First-principles data

## intermetallic Mg7Al (P-6m2, no. 187), neutral magnesium vacancy (site 3 of 3), 48-atom cell
DFT (PBEsol) results
mean outward shift of the defect site's first shell of neighbours: -0.038 Å
largest shift of a host atom: 0.039 Å

## Mg2Cu2SnSb (magnesium copper tin antimonide) (Pmn21, no. 31), (100) surface, 4.3 Å film
PET-OMat-S (machine-learned potential) results
surface energy: 0.8 J/m2

## Cd3Mg3SSe5 (P3m1), Cl substituting for Se (site 2 of 5), 1 in 20
PET-OMat-S (machine-learned potential) results
substitution energy: -0.1 eV

## rock-salt BaTe (110) surface (Fm-3m, no. 225), 19.7 Å film
DFT (PBEsol) results
electron affinity: 2.8 eV
expt.: BaTe (cubic, Fm-3m): electron affinity = 1.43 eV (298 K)

## diamond-cubic Ge
GFN1-xTB (tight binding) results
density of states within about 0.4 eV of the Fermi level: 0.058 states/eV per atom

## CdHg3Te4 (P-43m)
DFT (r2SCAN) results
volume: 35 Å³/atom

## 3R-MoSSe (R3m)
HSE06@PBE results
calculated smallest direct gap: 2.295 eV

## MnFeCo (P3m1)
SevenNet-0 (machine-learned potential) results
shear modulus (Hill average): 76.49 GPa
Young's modulus (Hill average): 213.1 GPa
elastic constant C11: 611.5 GPa
elastic constant C12: 372.5 GPa
elastic constant C13: 193.7 GPa
elastic constant C33: 396.8 GPa

## α-cristobalite SiO2 (P41212, no. 92)
PBE+D3(BJ) results
volume: 12 Å³/atom
expt.: volume = 14.27 Å³/atom (diffraction)

## PdNiGe (palladium nickel germanide) (Amm2, no. 38)
DFT (PBE) results
lattice constant a: 3.455 Å
lattice constant b: 11.09 Å
lattice constant c: 6.541 Å
density: 9.455 g/cm³
mean distance to the nearest neighbour: 2.422 Å
shortest distance between two atoms: 2.367 Å
expt.: PdNiGe (PbFCl type, P4/nmm): density = 9.74 g/cm³ (X-ray density, X-ray diffraction)

## AlGe10Si (P1), far pair
optB88-vdW results
remark: doubtful: it includes the strain energy of another functional's geometry
interaction energy of the pair (negative for attraction): 0.136 eV

## Ba2SO5 (C2/m)
SevenNet-l3i5 (machine-learned potential) results
bulk modulus: 34 GPa

## InGaAlBSb4 (Cm, no. 8)
PET-MAD-S 1.6 (machine-learned potential) results
longitudinal speed of sound in a polycrystal: 4.228 km/s
transverse speed of sound in a polycrystal: 2.410 km/s
elastic Debye temperature: 264.1 K

## Ga2TeSe (R3m, no. 160), 2D sheet, 1 layer
PBE+D3(BJ) results
mean distance to the nearest neighbour: 2.514 Å
height between the outermost atoms: 4.909 Å
lattice constant a: 3.930 Å

## cubic SrF2 (Fm-3m, no. 225)
DFT (LDA) results
calculated band gap: 6.6 eV

## face-centered cubic Al (111) surface, 13.8 Å film
PET-OMAD-S (machine-learned potential) results
surface energy: 0.9 J/m2
expt.: Al (fcc, Fm-3m): mean surface energy = 1.14 J/m²